First-principles data

MACE-MPA-0 (machine-learned potential) gives a neutral O vacancy (site 2 of 6) in orthorhombic ordered Hf0.25Zr0.75O2 [Pmm2] (24-atom cell, chemical potentials of the pure elements) an E_f of 5.8 eV.
DFT-r2SCAN predicts that the (010) surface of orthorhombic TiNiS2 [Imm2] (16.9 Å thick film) has a vacuum work function of 4.9 eV.
DFT-r2SCAN predicts that the (010) surface of monoclinic TaW [P2/m] (11.3 Å thick film) has a vacuum work function of 4.8 eV.
DFT-PBEsol gives the (100) surface of orthorhombic PtNiGe2 [Pmn2_1] (7.2 Å thick film) an average distance from each atom to its closest neighbor of 2.383 Å, a film thickness (nucleus to nucleus) of 5.609 Å and a minimum atomic pair distance r_min of 2.306 Å.
DFT-PBEsol predicts that N substituting for O in GeO2 [I41/amd] (1 in 20) has a unit-cell edge length a of 3.736 Å, a c lattice constant of 9.105 Å, a mean distance between the dopant and its 3 nearest neighbours of 1.925 Å and a relative variation of the volume per atom of 0.651 %.
Experiment gives Hf (P63/mmc) a work function of 3.53 eV (thermionic). DFT-r2SCAN gives the (10-10) surface of hcp Hf [P63/mmc] (5.5 Å film) a vacuum work function of 4.0 eV.
MACE-MPA-0 (machine-learned potential) predicts that a neutral Si vacancy in rhombohedral ordered Ge1.5Si1.5N4 [R-3m] (28-atom cell, chemical potentials of the pure elements) has an E_f of 8.7 eV.
PBE+D3(BJ) gives the (100) surface of SnGeO4 [P-421m] (9.2 Å film) a calculated energy band gap of 1.5 eV.
Experimentally, Ir (phase not stated) has a work function of 5.4 eV (value at 0 K, vacuum thermionic emission). DFT-PBE predicts that the (0001) surface of hcp iridium [P6_3/mmc] (6.7 Å thick film) has a vacuum work function of 5.7 eV.
In experiments on bulk Al2O3 (R-3c), the band gap is 8.8 eV. HSE06@PBE predicts that the (11-20) surface of Al2O3 [R3m] (7.5 Å film) has a calculated energy band gap of 5.0 eV.
DFT-PBE gives hexagonal PbGe2C [P-6m2] a ΔHf of 0.7 eV/atom.
Experiment gives In0.5Al0.5N (alloy, wurtzite, P63mc) an optical gap of 2.56 eV (film, sputtered on sapphire, degenerate n-type 10^20-10^21 cm-3, Burstein-Moss shifted). HSE06@PBE predicts that the (11-20) surface of trigonal ordered In0.5Al0.5N [P3m1] (8.3 Å thick film) has a calculated lowest direct band-gap energy E_dir of 1.875 eV.